First-principles data

ordered Mg0.25Cd0.75O (space group Amm2, #38) was studied in r²SCAN, where its calculated band gap E_g equals 0.72 eV.
Within r²SCAN, ordered Sn0.25Si0.75O2 (space group Immm, #71) is found to have a calculated band gap E_g of 4.56 eV.
Within WC, a sheet of AlNbN2Br2 (space group Pm) (1 layer) is found to have a calculated band gap E_g of 1.06 eV.
Within PBE+D3, the (11-20) surface of La2AgCuSi2 (space group P-6m2, #187) (8.5 Å film) is found to have a calculated band gap E_g of 0.00 eV.
Within HSE06@PBE, the (110) surface of chalcopyrite In0.5Ga0.5P (6.0 Å film) is found to have a calculated band gap E_g of 1.18 eV. Experiment gives bulk In0.5Ga0.5P (alloy, F-43m) a band gap of 1.9 eV (298 K, direct, random alloy (disordered Ga/In)).
A freestanding sheet of ordered AlTe0.5Se0.25S0.25 was studied in HSE06+D3(BJ), where its calculated band gap E_g equals 2.47 eV.
A freestanding sheet of Sb2S3 (space group R-3m, #166) (2 layers) was studied in HSE06@PBE, where its calculated band gap E_g equals 0.85 eV. In experiments on bulk Sb2S3 (Pnma), the band gap is 1.7 eV (0 K).
ZrGeO4 (space group I-4m2, #119) was studied in HSEsol, where its calculated band gap E_g equals 4.44 eV.
A freestanding sheet of ordered NbS0.5Se1.5 was studied in HSE03, where its calculated band gap E_g equals 0.00 eV.
The (010) surface of orthorhombic ZnSiN2 (space group Pna21, #33) (12.6 Å film) was studied in PBE, where its calculated band gap E_g equals 2.45 eV.
A freestanding sheet of 2H-WS2 (3 layers) was studied in LDA, where its calculated band gap E_g equals 1.17 eV. Experimentally, WS2 (2H monolayer, P63/mmc) has an optical gap of 2.02 eV (monolayer, film, 80 K, photoluminescence).
Within HSE06+D3(BJ), beta-GaSe (space group P63/mmc) is found to have a calculated band gap E_g of 1.72 eV. Measurements on GaSe (P63/mmc) find a band gap of 2.0 eV.
Within HSE06, α-quartz SiO2 is found to have a calculated band gap E_g of 7.59 eV. Experimentally, it has a band gap of 9.0 eV (quartz, approximate).
Within HSE06, the (11-20) surface of MgCdSTe (space group R3m) (6.5 Å film) is found to have a calculated band gap E_g of 2.85 eV.
The (11-20) surface of ordered Si0.5Sn0.5 (space group P3m1, #156) (4.2 Å film, hydrogen-capped) was studied in HSE06@PBE, where its calculated band gap E_g equals 2.61 eV.
Within r2SCAN+rVV10, ordered Ga0.5Al0.5N (space group P3m1, #156) is found to have a calculated band gap E_g of 3.39 eV.
A freestanding sheet of InSb3Se4TeS was studied in HSE06, where its calculated band gap E_g equals 0.94 eV.
ordered AlAs0.25Sb0.75 (space group Amm2, #38) was studied in PBEsol, where its calculated band gap E_g equals 0.45 eV.
Within PBE0, the (11-20) surface of In2CS (space group R3m, #160) (11.5 Å film) is found to have a calculated band gap E_g of 1.51 eV.
Li8SnWO8 (space group P-1, #2) was studied in RPBE, where its calculated band gap E_g equals 2.37 eV.
Within revPBE, the (001) surface of rock-salt YSb (9.2 Å film) is found to have a calculated band gap E_g of 0.00 eV.
The (11-20) surface of PdTeSe (space group P3m1, #156) (4.0 Å film) was studied in PBE, where its calculated band gap E_g equals 0.42 eV.
GaN was studied in HSE06@PBE, where its calculated band gap E_g equals 2.92 eV. When it is measured, the band gap is 3.42 eV (wurtzite, 300 K).
PbSi2Ge3 (space group Imm2, #44) was studied in PBE, where its calculated band gap E_g equals 0.00 eV.